Simulation summary

Q: What does HSE06 give for Au1 Cu1 In4 Sr2 [Amm2]?
A: The theoretical band gap is 0.00 eV.

Task: estimate the PBEsol+DMFT result for Mn1 O1 P1 Si1 [Pmc2₁].
Answer: largest lasting moment of a d shell in the paramagnet 3.698 μB and largest instantaneous moment of a d shell 3.788 μB

Task: estimate the BEEF-vdW result for V2CoMg [F-43m].
Answer: net magnetic moment 0.74 μB/atom

Q: What does r²SCAN-L give for MoGa [I41/amd]?
A: The density of states within about 0.2 eV of the Fermi level is 0.625 states/eV per atom.

Task: estimate the r²SCAN result for Cu6 Rh1 [R-3m].
Answer: formation energy 0.04 eV/atom

Q: What does BLYP+D3 give for Al3 As2 In4 P5 [R3m] (+1% uniaxial strain along [11-20])?
A: The theoretical band gap is 1.01 eV.

Q: What does PET-OMat-S (machine-learned potential) give for Al6 Cu1 Ni2 Pt3 [Cmmm] (-1.5% biaxial strain in the (001) plane)?
A: The energy relative to the unstrained cell is 1.147 meV/atom and the mean in-plane stress, positive in tension is -0.907 GPa.

Task: estimate the DD-r²SCANH result for Ba2LaTaO6 [R-3].
Answer: theoretical band gap 5.93 eV

Q: What does PET-OMat-S+D3(BJ) (machine-learned potential) give for C₄H₄Cl₂HgN₂O [P2₁/c] (at 1.5 GPa)?
A: The volume is 12.3 Å³/atom.
Experimentally, C4H4Cl2HgN2O (P21/c) at ambient pressure has a volume of 13.60 Å³/atom (295 K, diffraction).

Q: What does HSE06+BSE give for S3 Sb2 [R-3c]?
A: The median energy of the optical transitions is 4.000 eV.

Q: What does r²SCAN give for C1 Sc2 [P-3m1] (remark: doubtful: two programs disagree under PBEsol)?
A: The extinction coefficient at 589 nm is 1.433.

Task: estimate the PBEsol result for Ir1 O4 W1 [I4₁md] (+0.8% uniaxial strain along [100]).
Answer: volume 11.1 Å³/atom